When orthorhombic FrPbI3 (Cmcm, orthorhombic) (temperature: 200, mass of: Fr, mass: 132.9) is calculated with Boltzmann equation in r2SCAN+rVV10, with Fr's mass set to 132.9, the Tr(κph)/3 at T = 200 K from the phonon Boltzmann equation at the r2SCAN level, with one atomic species assigned a different mass is 0.71 W/(m·K), the maximum directional κL at 200 K from the r2SCAN phonon Boltzmann transport equation with one element's mass modified is 0.94 W/(m·K), the lattice thermal conductivity along the least conductive direction at 200 K (BTE, r2SCAN, one element's atomic mass modified) is 0.44 W/(m·K), the lattice thermal conductivity anisotropy κ_max/κ_min at 200 K with one element's mass changed (BTE, r2SCAN) is 2.12, the isotopically pure average lattice thermal conductivity at 200 K (r2SCAN, BTE, one element's mass changed) is 0.71 W/(m·K) and the r²SCAN BTE mode-averaged phonon linewidth normalized by frequency at 200 K with mass substitution on one element is 3.7 %.

We ran r2SCAN+rVV10 on rhombohedral dibarium nitride (Ba2N) (R-3m, rhombohedral) and found that its mass density is 4.61 g/cm3, its cohesion energy is 3.72 eV per atom and its DOS at the Fermi level is 0.62 per eV per atom.

We ran r2SCAN+rVV10 on orthorhombic Li5AuAs2 (Pmma, orthorhombic) and found that its volume per atom is 16.2 Å3/atom.

We ran DFT-r2SCAN on monoclinic Ag3Mn2O8 (C2/m, monoclinic) and found that its mass density is 5.59 g/cm3, its decomposition energy (negative if stable) is 83 meV/atom, its cohesion energy is 3.82 eV per atom and its DOS at the Fermi level is 0.28 per eV per atom.

When tetragonal TiBe2Si2 (P4/mmm, tetragonal) is calculated with DFT-r2SCAN, the volume per atom is 12.5 Å3/atom.

When orthorhombic sodium tetrafluoroborate (NaBF4) (Pmn21, orthorhombic) is calculated with DFT-r2SCAN, the highest acoustic velocity v_max over all propagation directions is 4.71 km/s and the speed of the slowest acoustic mode in its slowest direction is 1.76 km/s.

When hexagonal Cs2FeCrF8 (P-62m, hexagonal) is calculated with r2SCAN+rVV10, the enthalpy of formation is -3.03 eV per atom.

We ran r2SCAN+rVV10 on rhombohedral CdGa4Sb4Se (R3m, rhombohedral) and found that its bulk modulus K is 55 GPa.

When tetragonal Cs2NiVCl6 (I4/mmm, tetragonal) is calculated with DFT-PBE, the volume per atom is 25.7 Å3/atom.

When EuRu2As2 (I4/mmm) is calculated with DFT-r2SCAN, the G-modulus is 49.7 GPa.

We ran r2SCAN+U on BaCr2O4 (Fd-3m) and found that its volume per atom is 13.3 Å3/atom. As measured, BaCr2O4 (Pmmn) has a volume of 13.37 Å³/atom (diffraction).

When Pb2CoTeO6 (R-3) is calculated with r2SCAN+U, the mass density is 8.95 g/cm3 and the decomposition energy (negative if stable) is 19 meV/atom. In the lab, Pb2CoTeO6 (cubic, Fm-3m) shows a density of 8.994 g/cm³ (single crystal, X-ray density from cell).

When zavaritskite (bismuth oxyfluoride) is calculated with r2SCAN+D4, the enthalpy of formation is -1.99 eV per atom.

We ran r2SCAN+rVV10 on trigonal ordered Mg1.5Zn1.5As2 (P3m1, trigonal) and found that its volume per atom is 19.3 Å3/atom.

We ran r2SCAN+rVV10 on Ca2La2Sb2O (I4/mmm) and found that its magnetic moment is 0.00 μ_B/atom.

When Fe7RhH (I-4m2) is calculated with DFT-r2SCAN, the largest local moment is 2.86 Bohr magnetons, the magnetisation μ0M is 2.32 T, the magnitude of the spin polarisation P at the Fermi energy is 22 % and the ferromagnetic stabilization energy relative to the lowest competing magnetic order is 164 meV per magnetic atom.

When Rb2FeCl6 (Fm-3m) is calculated with r2SCAN+U, the enthalpy of formation is -1.48 eV per atom.

We ran r2SCAN+U on CsMnNbO4 (I-4) and found that its enthalpy of formation is -2.51 eV per atom.

When rhombohedral GaCrO2 (R-3m, rhombohedral) is calculated with r2SCAN+U, the largest local moment is 2.39 Bohr magnetons, the magnetisation μ0M is 0.00 T, the magnitude of the spin polarisation P at the Fermi energy is 0.0 % and the ferromagnetic stabilization energy relative to the lowest competing magnetic order is -37 meV per magnetic atom.

When rhombohedral FePdF6 (R-3, rhombohedral) is calculated with r2SCAN+U, the mass density is 4.54 g/cm3 and the decomposition energy (negative if stable) is 45 meV/atom.

When monoclinic YCu5S4 (P2/c, monoclinic) is calculated with DFT-PBE, the mass density is 5.17 g/cm3, the decomposition energy (negative if stable) is 20 meV/atom and the cohesion energy is 4.03 eV per atom.

We ran DFT-r2SCAN on cubic Na3CrS4 (I-43m, cubic) (bands: r2scan) and found that its bandwidth W of the frontier d manifold is 1.10 eV, its largest transfer integral within the frontier d-band manifold is 0.070 eV and its energy spread of the frontier d-orbital levels is 0.00 eV.

When tetragonal Sr5Br8 (P4/n, tetragonal) is calculated with DFT-r2SCAN, the enthalpy of formation is -2.17 eV per atom.

We ran DFT-r2SCAN on tetragonal Zr3Os (I-42m, tetragonal) and found that its enthalpy of formation is -0.30 eV per atom.

When tetragonal Li5InTe4 (I-42m, tetragonal) is calculated with HSEsol, the theoretical bandgap is 2.27 eV.

We ran an independent-particle absorption spectrum (r2SCAN+rVV10, shifted to HSE06's gap) on Li2ZnSiS4 (I-4) (gap: HSE06, wavelength: 1030, thickness: 500) and found that its V-number is 25.0.

When rhombohedral Nb2CCl2 (R-3m, rhombohedral) is calculated with r2SCAN+rVV10, the enthalpy of formation is -1.25 eV per atom.

When trigonal Be2BC (P-3m1, trigonal) (non-spin-polarized) is calculated with DFT-PBE, the mass density is 2.58 g/cm3, the cohesion energy is 5.32 eV per atom and the DOS at the Fermi level is 0.01 per eV per atom.

We ran r2SCAN+U fit to orders, Monte Carlo on monoclinic LiNiFeO3 (C2/m, monoclinic) and found that its Néel temperature from energy mapping is 468 K.

When tetragonal Li2SrGeTe4 (I-42m, tetragonal) is calculated with DFT-HSE06, the theoretical minimum direct band gap is 0.74 eV.

When TlSnS2 (C2/m) is calculated with PET-MAD, harmonic (on a structure that the potential relaxed and DFT didn't), the lowest zone-center optical phonon frequency (MLIP, imaginary shown as negative) is -84 cm-1, the maximum phonon frequency at Γ from a machine-learned interatomic potential (no NAC) is 238 cm-1, the minimum phonon frequency over cell-doubling q-points with a machine-learned interatomic potential (negative values denote imaginary frequencies) is -91 cm-1, the imaginary soft-mode frequency from an ML potential (most negative value, 0 if none) is -91 cm-1 and the maximum phonon frequency (machine-learning potential) is 263 cm-1.

When tetragonal TlAuI2 (P42/m, tetragonal) is calculated with DFT-HSE06, the magnetic moment is 0.00 μ_B/atom.